Calculated properties

crystal, space group, expt., theory, result
SrSeF6, R-3m, -, HSE06, theoretical min. direct gap 5.38 eV; theoretical electronic band gap Eg with SOC included 5.20 eV
MnP2O7, "P-1, No. 2", -, HSE06, theoretical min. direct gap 3.25 eV
NpY2Li3S6, "C2/m, No. 12", -, HSE06, theoretical min. direct gap 1.97 eV
Ti6BaO13, "P-1, No. 2", -, GW (G0W0@r2SCAN), theoretical min. direct gap 4.52 eV; QP renormalization factor Z_VBM 0.73; Z(CBM) 0.74; theoretical electronic band gap Eg with SOC included 4.48 eV; theoretical minimum vertical band gap in the presence of SOC 4.52 eV
Ca2LaAgS4, P2/m, -, HSE06, theoretical min. direct gap 2.47 eV; theoretical electronic band gap Eg with SOC included 2.13 eV
BaK6O4, "P6_3mc, No. 186", -, HSE06, theoretical min. direct gap 3.27 eV; theoretical electronic band gap Eg with SOC included 3.10 eV
TiNp2K3S6, "C2/m, No. 12", -, HSE06, theoretical min. direct gap 1.38 eV
SnIn2Br2Cl2, "C2/m, No. 12", -, HSE06, theoretical min. direct gap 2.13 eV; theoretical electronic band gap Eg with SOC included 2.07 eV; theoretical minimum vertical band gap in the presence of SOC 2.10 eV
Cd4TeSeS2, I-42m, -, GW (G0W0@r2SCAN), theoretical min. direct gap 1.82 eV; QP renormalization factor Z_VBM 0.77; Z(CBM) 0.80; theoretical electronic band gap Eg with SOC included 1.68 eV; theoretical minimum vertical band gap in the presence of SOC 1.68 eV
ordered MoSe0.5S1.5, "P3m1, No. 156", "MoSe0.5S1.5 (alloy, P63/mmc): optical gap = 1.79 eV (1 layer, photoluminescence)", HSE06, theoretical min. direct gap 1.62 eV; theoretical electronic band gap Eg with SOC included 1.16 eV
TiYF7, "P2_1/c, No. 14", -, HSE06, theoretical min. direct gap 6.60 eV; theoretical electronic band gap Eg with SOC included 6.59 eV
Cd2Li3Cl7, "Cmc2_1, No. 36", -, r2SCAN, theoretical min. direct gap 3.98 eV
Pt2PoO4, I41/a, -, HSE06, theoretical min. direct gap 0.85 eV; theoretical electronic band gap Eg with SOC included 0.14 eV; theoretical minimum vertical band gap in the presence of SOC 0.24 eV
CrTlBr4, "C2/c, No. 15", -, HSE06, theoretical min. direct gap 2.27 eV; theoretical electronic band gap Eg with SOC included 2.23 eV
Al3O7P, "R3m, No. 160", -, GW (G0W0@r2SCAN), theoretical min. direct gap 9.09 eV; QP renormalization factor Z_VBM 0.82; Z(CBM) 0.87
C6H16F2N2O6SU, "P-1, No. 2", -, HSE06, theoretical min. direct gap 4.50 eV; theoretical electronic band gap Eg with SOC included 4.31 eV; theoretical minimum vertical band gap in the presence of SOC 4.31 eV
CrMn3LiO8, "R3m, No. 160", -, r2SCAN+U, theoretical min. direct gap 1.34 eV
HfBa2Te2S2, "I4/mmm, No. 139", -, HSE06, theoretical min. direct gap 0.81 eV; theoretical electronic band gap Eg with SOC included 0.56 eV; theoretical minimum vertical band gap in the presence of SOC 0.56 eV
TlAsF6, "R-3, No. 148", -, HSE06, theoretical min. direct gap 6.37 eV; theoretical electronic band gap Eg with SOC included 6.14 eV; theoretical minimum vertical band gap in the presence of SOC 6.26 eV
Rb2NaScBr6, I4/m, -, HSE06, theoretical min. direct gap 4.66 eV; theoretical electronic band gap Eg with SOC included 4.57 eV
HfCl2F2, P2/c, -, HSE06, theoretical min. direct gap 5.99 eV; theoretical electronic band gap Eg with SOC included 5.97 eV; theoretical minimum vertical band gap in the presence of SOC 5.97 eV
GaLi4Br5, "P3m1, No. 156", -, HSE06, theoretical min. direct gap 3.16 eV; theoretical electronic band gap Eg with SOC included 2.85 eV
CoSr2TeO6, "P-1, No. 2", -, r2SCAN+U, theoretical min. direct gap 2.52 eV; theoretical electronic band gap Eg with SOC included 2.45 eV
YZnInTe3, P21/m, -, r2SCAN+rVV10, theoretical min. direct gap 0.90 eV; theoretical electronic band gap Eg with SOC included 0.72 eV
Na3HS2O8, "P2_1/c, No. 14", -, HSE06, theoretical min. direct gap 7.18 eV; theoretical electronic band gap Eg with SOC included 7.18 eV
KCuC2, P42/mmc, -, HSE06, theoretical min. direct gap 3.09 eV; theoretical electronic band gap Eg with SOC included 3.06 eV
CoYNaCl6, "P-31c, No. 163", -, HSE06, theoretical min. direct gap 4.56 eV
Al2SrSe2S2, "Cccm, No. 66", -, HSE06, theoretical min. direct gap 4.49 eV; theoretical electronic band gap Eg with SOC included 4.41 eV
Tl2MnGaSe4, I-4, -, HSE06, theoretical min. direct gap 0.77 eV; theoretical electronic band gap Eg with SOC included 0.63 eV
IrAlYO6, "P-31c, No. 163", -, HSE06, theoretical min. direct gap 1.95 eV
BeSb2, "C2/c, No. 15", -, HSE06, theoretical min. direct gap 0.71 eV; theoretical electronic band gap Eg with SOC included 0.40 eV; theoretical minimum vertical band gap in the presence of SOC 0.51 eV
ScBa2F8, "C2/m, No. 12", -, HSE06, theoretical min. direct gap 2.08 eV